First-principles data

compound, symmetry, case, experimental value, theory, remark, result
ordered HgSe0.6Te0.4, "Imm2, #44", -, -, SevenNet-l3i5 (machine-learned potential), -, bulk modulus B_0 38 GPa
MnP-type PdGe, Pnma, -, "a = 5.782, b = 3.481, c = 6.259 Å (diffraction, on the paper's own axes)", r2SCAN meta-GGA, -, lattice parameter a 5.797 Å; lattice parameter b 3.544 Å; unit cell dimension c 6.282 Å; ρ 9.215 g/cc; mean nearest-neighbour distance 2.495 Å; minimum nearest-neighbour distance for Pd 2.495 Å
NaTbSe2, "R-3m, #166", -, -, DFT (PBEsol), -, magnetization M 1.5 μB per atom
BeO, P42/mnm, +3% biaxial strain in the (100) plane, -, DFT-LDA, -, reciprocal of the direction-averaged inverse hole effective mass 1.385 mₑ
CdBiAsO5, "P-1, #2", biaxially strained by -3% in the (001) plane, -, DFT (PBEsol), -, theoretical band gap 2.9 eV
Pd5SnTe2, I4/mmm, "+2% biaxial strain in the (001) plane, other dimensions held", -, r²SCAN+D3(BJ), -, mean density of states in a window of roughly ±0.2 eV centred on E_F 0.456 states/eV per atom; E(ε) − E(0) 6.914 meV per atom; avg. in-plane stress (+ = tension) 2.349 GPa
brookite titanium(IV) oxide, -, uniaxially strained by +0.75% along [100], "unstrained TiO2 (brookite, Pbca): band gap = 3.0 eV", B3PW91, -, theoretical minimum direct energy gap 4.038 eV
Mg5ZnSTe5, P3m1, -, -, r²SCANh, -, theoretical band gap 2.6 eV
KMnAs, "P4/nmm, #129", P = 4.5 GPa, -, DFT (PBEsol), -, lattice parameter a 3.761 Å; unit cell dimension c 8.111 Å; ρ 4.890 g/cc; mean nearest-neighbour distance 2.596 Å; average K-site bond length (8 nearest neighbors) 3.263 Å
Pb2CdSnS4, R-3m, -, -, SCAN, -, theoretical band gap 0.6 eV
Cs2NaVClF5, "I4mm, #107", AFM stacking of FM (001) layers, -, DFT (PBEsol), -, maximum local spin moment 1.778 μB; relative energy vs. FM start -0.35 meV per V atom
BaNiO2, "Cmcm, #63", -, -, DFT-LDA, -, theoretical band gap 0.2 eV
RbLiIrCl6, P312, -, -, DFT (PBEsol), -, V/N 28 A^3/atom
In2Ga3P5, Cm, +1.2% uniaxial strain along [010], -, SevenNet-0+D3(BJ) (machine-learned potential), -, E(ε) − E(0) 0.747 meV per atom; σ_uniaxial (tensile > 0) 0.904 GPa
Li6TaBiO8, "Fmm2, #42", uniaxially strained by -1% along [010], -, HSE06 hybrid DFT, -, lattice parameter a 12.01 Å; lattice parameter b 12.02 Å; unit cell dimension c 8.581 Å; ρ 5.999 g/cc; mean nearest-neighbour distance 1.978 Å; min. Bi–1NN distance 2.004 Å
CdHg3S2Te2, R3m, -, -, r2SCAN meta-GGA, -, lattice parameter a 4.422 Å; unit cell dimension c 43.41 Å; ρ 7.004 g/cc; mean nearest-neighbour distance 2.659 Å
TiZrSnSe6, "P312, #149", -, -, TM, doubtful: it includes the strain energy of another functional's geometry, ΔH_f -0.9 eV/atom
D022 vanadium trialuminide, -, -, "a = 3.78, c = 8.322 Å (tetragonal)", r2SCAN meta-GGA, -, lattice parameter a 3.742 Å; unit cell dimension c 8.236 Å; ρ 3.798 g/cc; mean nearest-neighbour distance 2.646 Å
KSmO2, "R-3m, #166", uniaxially strained by +2.25% along [11-20], -, DFT (PBEsol), -, mean density of states in a window of roughly ±0.2 eV centred on E_F 1.580 states/eV per atom; average Fermi velocity 0.517 10⁵ m/s; degree of spin polarisation around E_F 100 %; maximum local spin moment 5.034 μB; E(ε) − E(0) 3.459 meV per atom; σ_uniaxial (tensile > 0) 3.024 GPa
beta1-Cu3Al, -, uniaxially strained by +0.5% along [111], -, DFT (PBEsol), -, V/N 12 A^3/atom
Cs2UBr6 (dicesium uranium hexabromide), "Fm-3m, #225", -, -, HSE06 hybrid DFT, -, maximum local spin moment 1.960 μB
RbKCsP, "P63mc, #186", -, -, r2SCAN meta-GGA, -, V/N 41 A^3/atom
CuPtNi2Al2, "Amm2, #38", uniaxially strained by +0.8% along [001], -, EAM (force field), -, E(ε) − E(0) 0.179 meV per atom; σ_uniaxial (tensile > 0) 0.559 GPa
ordered NaGaS1.5Se0.5, "R3m, #160", -, -, PET-OMAD-S (machine-learned potential), doubtful: it includes the strain energy of another functional's geometry, ΔH_f -0.2 eV/atom